DFT results

We ran r2SCAN+rVV10 on SbS2 in C2/m and found that its average volume per atom is 23.9 A^3/atom.

We ran r2SCAN meta-GGA on W17InAs2 in I4mm and found that its average volume per atom is 16.9 A^3/atom.

We ran r2SCAN meta-GGA on Co2Zn in Cmcm and found that its average volume per atom is 11.5 A^3/atom.

When Cu2BeGeSe4 in I-42m is calculated with r2SCAN+rVV10, the average volume per atom is 20.0 A^3/atom.

When Co₅Si in Pmmn, orthorhombic is calculated with r2SCAN meta-GGA, the average volume per atom is 10.8 A^3/atom.

We ran DFT (PBEsol) on 2H-CuAlO2 in P63/mmc and found that its average volume per atom is 9.9 A^3/atom. Experimentally, it has a volume of 9.99 Å³/atom (diffraction).

When Li₄NBr in P4/mmm, tetragonal is calculated with r2SCAN meta-GGA, the average volume per atom is 13.0 A^3/atom.

When NaY₁₅In₁₅AsO₄₈ in P1, triclinic is calculated with HSE06 hybrid DFT, the average volume per atom is 12.8 A^3/atom.

We ran r2SCAN+rVV10 on LiGdHg₂₂Cd₈S₃₂ in P4̄2m, tetragonal and found that its average volume per atom is 25.4 A^3/atom.

We ran r2SCAN meta-GGA on Li₂HgSiO₄ in Pnma, orthorhombic and found that its average volume per atom is 11.3 A^3/atom.

When MgNi₄Th₆N₁₁ in Immm, orthorhombic is calculated with r2SCAN+rVV10, the average volume per atom is 13.3 A^3/atom.

When Sn₅(PO₄)₆ in R3, rhombohedral is calculated with r2SCAN meta-GGA, the average volume per atom is 13.4 A^3/atom.

When manganochromite (MnCr₂O₄) is calculated with r2SCAN+U, the average volume per atom is 10.8 A^3/atom. Experiment gives it a volume of 10.72 Å³/atom (diffraction).

When ordered Sr₀.₅Ca₀.₅I₂ in P2₁2₁2₁, orthorhombic is calculated with r2SCAN+rVV10, the average volume per atom is 39.1 A^3/atom.

We ran r2SCAN meta-GGA on CrSnF₇ in C222₁, orthorhombic and found that its average volume per atom is 12.3 A^3/atom.

When BaNiO₃ in P6₃/mmc, hexagonal is calculated with r2SCAN meta-GGA, the average volume per atom is 12.5 A^3/atom. Experiment gives BaNiO3 (P63mc) a volume of 13.20 Å³/atom (diffraction).

When Zn₂I₂BrCl in Cmc2₁, orthorhombic is calculated with HSE06 hybrid DFT, the average volume per atom is 36.8 A^3/atom.

When Nb₃S₄ in P6₃/m, hexagonal is calculated with B3LYP, the average volume per atom is 20.2 A^3/atom.

We ran r2SCAN meta-GGA on NiCo₃Te₈ in P2/m, monoclinic and found that its average volume per atom is 22.6 A^3/atom.

When Mg11InSe4S8 in P1 is calculated with r2SCANh, the average volume per atom is 24.1 A^3/atom.

We ran r2SCAN+rVV10 on BaSb₂P in C2/m, monoclinic and found that its average volume per atom is 31.6 A^3/atom.

When PaO₂(OH)·3H₂O in P1̄, triclinic is calculated with r2SCAN+rVV10, the average volume per atom is 9.1 A^3/atom.

We ran r2SCAN meta-GGA on monoclinic BaCO₃ in P2₁/m, monoclinic and found that its average volume per atom is 15.7 A^3/atom. As measured, BaCO3 (Pnma) has a volume of 15.22 Å³/atom (diffraction).

We ran r2SCANh on MgV₂O₆ in P3̄, trigonal and found that its average volume per atom is 10.2 A^3/atom. In experiments on MgV2O6 (C2/m), the volume is 11.28 Å³/atom (diffraction).

When Hf2Ti9SbO24 in P2 is calculated with HSEsol, the average volume per atom is 10.5 A^3/atom.

We ran r2SCAN meta-GGA on Ca₃Al₂Si₃O₁₂ garnet and found that its average volume per atom is 10.4 A^3/atom. In experiments on Ca3Al2Si3O12 (Ia-3d), the volume is 10.40 Å³/atom (298 K, diffraction).

We ran r2SCAN meta-GGA on CaY₄AgAlBi in P4/mbm, tetragonal and found that its average volume per atom is 27.8 A^3/atom.

When Sr2PtO3 in Imm2 is calculated with r2SCAN+rVV10, the average volume per atom is 15.2 A^3/atom.

We ran r2SCAN meta-GGA on Ag2TlP2 in Cmcm and found that its average volume per atom is 21.9 A^3/atom.

We ran r2SCAN meta-GGA on Hf₅FeSb₂ in I4/mcm, tetragonal and found that its average volume per atom is 20.5 A^3/atom.

When Pd3Cu21Ag2Au10 in C2/m is calculated with DFT (PBEsol), the average volume per atom is 13.5 A^3/atom.

We ran r2SCAN+U on Ba5V3O13 in P-3 and found that its average volume per atom is 17.5 A^3/atom.